{"formula": "ZrSiO₄", "sg": "F4̄3m", "case": "on the lattice of TiSiO4", "expt.": "unstrained ZrSiO4 (zircon, I41/amd): refractive index = 1.923 (at 589.3 nm, 293 K)", "xc": "HSE06+BSE", "exciton binding energy (lowest direct state) [eV]": 1.165, "refractive index at 589 nm including excitonic effects": 1.604}
{"formula": "CsAlSeS", "sg": "Ama2", "xc": "rev-vdW-DF2", "conduction-band effective mass [m_e]": 0.33}
{"formula": "LaRb₃Br₆", "sg": "R3̄", "xc": "mTASK", "remark": "doubtful", "orientationally averaged effective hole mass (harmonic average) [m_e]": 6.822}
{"formula": "SrTeO4", "sg": "P2/c", "xc": "PET-MAD-S 1.6+D3(BJ) (machine-learned potential)", "remark": "without LO-TO splitting", "ω_max(Γ) [cm^-1]": 795}
{"formula": "InP", "case": "+2% biaxial strain in the (110) plane, other dimensions held", "xc": "HSE06", "average distance from each atom to its closest neighbor [Å]": 2.583, "smallest first-neighbour distance of phosphorus [Å]": 2.583, "distance from phosphorus to the furthest atom in its first coordination sphere [Å]": 2.597}
{"formula": "Ba2AgCu", "sg": "R3m", "case": "-2% biaxial strain in the (11-20) plane", "xc": "BEEF-vdW", "V/N [Å^3/atom]": 39.1}
{"formula": "MgMn2O3", "sg": "Immm", "case": "on the lattice of MgCu2O3", "xc": "HSE06", "net magnetic moment μ [Bohr magnetons per atom]": 1.67}
{"formula": "chalcopyrite BeCN₂", "xc": "HSE06", "remark": "doubtful", "ΔE_f [eV per atom]": -0.46}
{"formula": "AlGaSeS", "sg": "P3m1", "xc": "rVV10", "highest Gamma-point phonon wavenumber of the calculated cell [cm^-1]": 408.6}
{"formula": "α-ThSi2-type LaSi₂", "sg": "I4₁/amd", "xc": "BEEF-vdW", "remark": "without LO-TO splitting", "ω_max(Γ) [cm^-1]": 415}
{"formula": "Sn₂Ir₂Cu", "sg": "C2/m", "xc": "SevenNet-l3i5 (machine-learned potential)", "V/N [Å^3/atom]": 18.5}
{"formula": "PtTeO3", "sg": "P21/m", "xc": "rVV10", "ΔE_f [eV per atom]": -0.79}
{"formula": "Cd₂MgS₂Te", "sg": "P3m1", "xc": "r2SCAN", "ΔE_f [eV per atom]": -0.93}
{"formula": "AlAsO4", "sg": "P2/c", "expt.": "AlAsO4 (trigonal, P3121): density = 3.36 g/cm³ (293 K, X-ray density)", "xc": "r2SCAN", "density [g/cm³]": 5.218, "average distance from each atom to its closest neighbor [Å]": 1.807, "unit-cell edge length a [Å]": 4.284, "b [Å]": 5.251, "lattice constant c [Å]": 4.697, "∠(a, c) of the conventional cell [°]": 92.00}
{"formula": "TiMnRhGe", "sg": "F-43m", "case": "+1.6% biaxial strain in the (001) plane", "xc": "r2SCAN", "V/N [Å^3/atom]": 13.4}
{"formula": "Sn₂Cu₂Ni₃Co", "sg": "Fmmm", "case": "at 6 GPa", "xc": "PBEsol", "remark": "without LO-TO splitting", "ω_max(Γ) [cm^-1]": 290}
{"formula": "Zr₃C₂", "sg": "R3̄m", "xc": "TM", "ΔE_f [eV per atom]": -0.84}
{"formula": "TiSc₄O₈", "sg": "C2/m", "case": "+1.5% biaxial strain in the (010) plane", "xc": "MACE-MPA-0 (machine-learned potential)", "V/N [Å^3/atom]": 12.9}
{"formula": "LaNaGeO₄", "sg": "P4/nmm", "xc": "PBEsol", "ΔE_f [eV per atom]": -2.38}
{"formula": "PdV₈", "sg": "I4/mmm", "case": "at 3 GPa", "xc": "HISS", "V/N [Å^3/atom]": 12.9}
{"formula": "GeBi₂Se₄", "sg": "R3̄m", "xc": "LDA", "V/N [Å^3/atom]": 25.5}
{"formula": "Al₆P₃AsSb₂", "sg": "P3m1", "case": "+0.5% uniaxial strain along [0001]", "xc": "PBEsol", "remark": "without LO-TO splitting", "ω_max(Γ) [cm^-1]": 426}
{"formula": "AgCd2AlTe4", "sg": "I-42m", "case": "+3% biaxial strain in the (001) plane", "xc": "PBEsol", "energy difference ΔE with respect to the unstrained lattice [meV atom⁻¹]": 7.339, "direction-averaged in-plane stress σ_ip (positive for tension) [GPa]": 1.199}
{"formula": "AlGa₂PSb₂", "sg": "P3m1", "case": "-0.75% uniaxial strain along [1-100]", "xc": "PBEsol", "V/N [Å^3/atom]": 25.8}
{"formula": "InGa3P3Sb", "sg": "P3m1", "case": "+0.8% biaxial strain in the (11-20) plane", "xc": "HSEsol+SOC", "remark": "doubtful: the gap is so narrow that the bands may be crossed or inverted", "theoretical direct gap E_g,dir [eV]": 0.109}
{"formula": "SnCuZr₆", "sg": "Pm3̄", "xc": "PET-OMat-S (machine-learned potential)", "V/N [Å^3/atom]": 21.3}
{"formula": "Ag2TeBr6", "sg": "R-3", "xc": "rVV10", "theoretical E_g [eV]": 1.67}
{"formula": "Al₅As₂Bi₃", "sg": "R3m", "xc": "HSE06", "V/N [Å^3/atom]": 28.2}
{"formula": "ZnPt₂Cu", "sg": "I4̄m2", "xc": "HSE03", "V/N [Å^3/atom]": 14.2}
{"formula": "PbBaSO₆", "sg": "P312", "xc": "r2SCAN", "V/N [Å^3/atom]": 14.7}
{"formula": "Mn3Si", "sg": "Pm-3n", "expt.": "Mn3Si (Fm-3m): volume = 11.71 Å³/atom (diffraction)", "xc": "r2SCAN", "remark": "doubtful: the run may have ended in a false, metastable or unconverged electronic or spin state", "V/N [Å^3/atom]": 11.3}
{"formula": "NbVTa2", "sg": "Fm-3m", "xc": "rev-vdW-DF2", "ΔE_f [eV per atom]": 0.05}